Computed values

compound & space group & system & method & remark & result & measured \\
\hline
S & No. 154 & under 1.5 GPa pressure & DFT (LDA) & - & effective mass of electrons 0.83 m_0 & - \\
TaW3S2Se6 & Pm & +1.5% uniaxial strain along [001] & PBE+D3(BJ) & - & maximum distance from S to its first-shell neighbors 2.427 Å; average strain perpendicular to the loading direction -0.058 % & - \\
VTa$_{3}$O$_{10}$ & No. 6 & biaxially strained by -1.5% in the (100) plane & r2SCANh & - & calculated band gap 2.76 eV & - \\
Pb3Hg2ZnTe6 & P3m1 & - & hybrid DFT (HSE06) & - & calculated band gap 0.83 eV & - \\
SnGeBi4Te8 & - & sheet, +1.2% biaxial strain in its plane & DFT (PBE) & - & E$_{vac}$ − E$_{VBM}$ 5.05 eV & - \\
V$_{2}$O$_{5}$ & No. 65 & - & DFT (PBE) & - & density 3.702 g/cm³; ⟨d$_{NN}$⟩ 1.820 Å; a 3.639 Å; unit-cell parameter b 12.31 Å; c 3.642 Å; average distance from the V site to its 6 nearest neighbors 1.886 Å & V2O5 (shcherbinaite, Pmmn): density 3.36 g/cm³ (synthetic) \\
cubic perovskite TiBaO$_{3}$ & - & biaxially strained by +0.8% in the (110) plane & rigid-ion Morse (force field) & - & average volume per atom 13.0 Å^3/atom & unstrained TiBaO3 (Pm-3m): volume 12.86 Å³/atom (diffraction) \\
CoPdPt$_{2}$Si$_{4}$ & No. 6 & - & revPBE & - & average volume per atom 14.6 Å^3/atom & - \\
SrO & No. 225 & at the lattice parameters of BaO & DFT (PBEsol) & - & m$_{h}$* (harmonic average over directions) 0.840 m_0 & - \\
NbNO & No. 109 & under 4 GPa pressure & DFT (PBE) & without LO-TO splitting & ω$_{max}$(Γ) 774 cm-1 & - \\
alpha-Sn & No. 227 & biaxially strained by +1% in the (111) plane & MACE-MPA-0 (machine-learned potential) & - & average volume per atom 36.1 Å^3/atom & unstrained Sn (Fd-3m): volume 34.19 Å³/atom (diffraction) \\
Cu$_{2}$RuNiCo$_{4}$ & No. 10 & - & DFT (LDA) & - & net magnetic moment μ 0.74 μB/atom & - \\
ordered AlP$_{0.5}$As$_{0.5}$ & No. 160 & - & DFT (LDA) & - & wavenumber of the lowest-lying optical phonon at the Brillouin zone centre (negative if imaginary) 89.20 cm-1 & - \\
chalcopyrite GaCuTe$_{2}$ & - & - & GLLB-SC & - & calculated lowest direct bandgap 1.015 eV & band gap 1.23 eV (chalcopyrite) \\
HfAl$_{2}$SrO$_{6}$ & No. 123 & - & HSEsol & - & calculated band gap 3.52 eV & - \\
wurtzite AlSb & - & - & PBE+D3(BJ) & - & bulk modulus B$_{0}$ 54 GPa & AlSb (zincblende, F-43m): bulk modulus 58.2 GPa \\
GeSb$_{2}$Te$_{4}$ & No. 119 & under 4 GPa pressure & HSE06+D3(BJ) & - & calculated band gap 0.00 eV & - \\
Ni$_{2}$Sr$_{3}$O$_{5}$ & No. 71 & biaxially strained by +1.2% in the (100) plane & vdW-DF2 & - & average volume per atom 15.1 Å^3/atom & - \\
B2 RuHf & No. 221 & - & MACE-MPA-0 (machine-learned potential) & - & formation energy -0.81 eV per atom & formation enthalpy -183.6 kJ/mol (calorimetry) \\
tetragonal SnSrO$_{3}$ & No. 140 & - & PET-MAD-S 1.6+D3(BJ) (machine-learned potential) & - & average volume per atom 13.1 Å^3/atom & SnSrO3 (Pnma): volume 13.13 Å³/atom (diffraction) \\
alpha-B$_{6}$O & - & -1.5% [0001] uniaxial strain & MACE-MPA-0 (machine-learned potential) & - & average volume per atom 7.2 Å^3/atom & unstrained B6O (R-3m): volume 7.37 Å³/atom (diffraction) \\
BiMn$_{2}$Sr$_{5}$O$_{10}$ & No. 139 & - & PBE+U & - & largest single-site spin moment (m$_{max}$) 3.560 μB & - \\
ZnCa$_{2}$F$_{6}$ & No. 71 & - & DFT (PBE) & doubtful: it includes the strain energy of another functional's geometry & formation energy -3.28 eV per atom & - \\
ordered Ga$_{0.75}$Al$_{0.25}$N & No. 215 & -1% [111] uniaxial strain & DFT (PBE) & - & strain energy 1.322 meV atom⁻¹; uniaxial stress (+ tensile, − compressive) -3.573 GPa & - \\
spinel V$_{2}$LiO$_{4}$ & - & starting from the Fd-3m phase & vdW-DF & - & average volume per atom 10.6 Å^3/atom & volume 10.00 Å³/atom (295 K, diffraction) \\
GaTlPAs & No. 119 & - & DFT (PBEsol) & - & formation energy -0.05 eV per atom & - \\
trigonal S2 Se2 V1 W1 & No. 156 & - & PBE+D3(BJ) & - & formation energy -0.80 eV per atom & - \\
As4O4SeTe & C2/m & - & DFT (PBE) & doubtful: the gap is so narrow that the bands may be inverted & effective mass of electrons 0.32 m_0 & - \\
Si2GeO6 & C2 & +0.8% biaxial strain in the (010) plane & DFT (PBE) & - & average volume per atom 13.8 Å^3/atom & - \\
FeBaO$_{3}$ & No. 221 & spin polarisation off & DFT (PBE) & doubtful & D(E) averaged from about 0.4 eV below to about 0.4 eV above E$_{F}$ 1.275 states/eV per atom & - \\
SbVN$_{2}$Cl$_{2}$ & - & 2D slab & DFT (PBEsol) & - & D(E) averaged from about 0.2 eV below to about 0.2 eV above E$_{F}$ 0.372 states/eV per atom & - \\
Si$_{2}$N$_{2}$O & No. 36 & under 16 GPa pressure & DFT (PBEsol) & without LO-TO splitting & ω$_{max}$(Γ) 1056 cm-1 & - \\